rev-vdW-DF2 predicts that nitronium nitrate (N2O5) (P6_3/mmc) (remark: doubtful) has a hole effective mass (harmonic mean over directions) of 3.119 m0.
HSE06 hybrid DFT gives ZrLiNaF6 (P312) (remark: doubtful: it includes the strain energy of another functional's geometry) a formation energy per atom of -3.5 eV/atom.
HSE06 hybrid DFT predicts that HfSn3S3Se5 (P3m1) (+2% biaxial strain in the (0001) plane, other dimensions held) has a calculated lowest direct band-gap energy E_dir of 1.762 eV and an optical transition energy (median) of 5.245 eV.
PET-MAD-S 1.6 (machine-learned potential) predicts that Zr5Cd2C3 (R-3m) has a lowest optical phonon frequency at Γ (imaginary shown as negative) of 24.04 1/cm.
DFT (PBEsol) gives Sc5AsTe4 (Immm) a D(E) averaged from about 0.2 eV below to about 0.2 eV above E_F of 0.680 states/eV per atom, a G_H of 33.57 GPa, a Hill Young's modulus E_H of 87.37 GPa, a polycrystalline Poisson's ratio ν (Hill average) of 0.301, a longitudinal wave speed c_L in a polycrystal of 4.541 km s⁻¹ and a polycrystalline shear wave velocity of 2.422 km s⁻¹.
SevenNet-0 (machine-learned potential) gives Ru2SiGe (P2_1) a formation energy per atom of -0.5 eV/atom.
DFT-LDA gives Ga5NiSc (P4/mmm) a D(E) averaged from about 0.2 eV below to about 0.2 eV above E_F of 0.360 states/eV per atom.
PET-MAD-S 1.6+D3(BJ) (machine-learned potential) predicts that BaLuAuS2Te (Cmcm) has a formation energy per atom of -1.7 eV/atom.
DFT-LDA gives cubic CdSe (F-43m) (remark: without LO-TO splitting) an ω_max(Γ) of 177 1/cm. Measurements on it find a zone-centre TO phonon of 169 cm⁻¹ (zincblende, 300 K).
DFT (PBEsol) gives sphalerite ZnTe (+3.6% shear strain between [110] and [001]) a hole effective mass (harmonic mean over directions) of 0.195 m0, an energy difference ΔE with respect to the unstrained lattice of 3.649 meV per atom and a shearing stress of 1.162 GPa. Experiment gives unstrained ZnTe (zinc blende, F-43m) a hole mass of 0.6 m_e (single value).
DFT (PBEsol) predicts that TlKO (C2/m) has an ε(0) of 10.
r2SCAN meta-GGA gives Bi2S3 (Pccn) a hole effective mass (harmonic mean over directions) of 0.523 m0.
DFT (PBEsol) gives Gd2Ag2In (P4/mbm) an average volume per atom of 24 Å^3/atom.
r2SCAN meta-GGA gives NaHCl2 (Pnnm) a m_e* of 0.42 m0.
AM05 predicts that MgZr3Ir2NiZn2 (Amm2) (remark: doubtful: it includes the strain energy of another functional's geometry) has a formation energy per atom of -0.5 eV/atom.
HSE06 hybrid DFT gives SiO2 (P212121) (+1% biaxial strain in the (010) plane) a calculated lowest direct band-gap energy E_dir of 7.483 eV. Measurements on unstrained SiO2 (P42/mnm) find an optical gap of 8.75 eV (single crystal, 290 K, optical absorption threshold).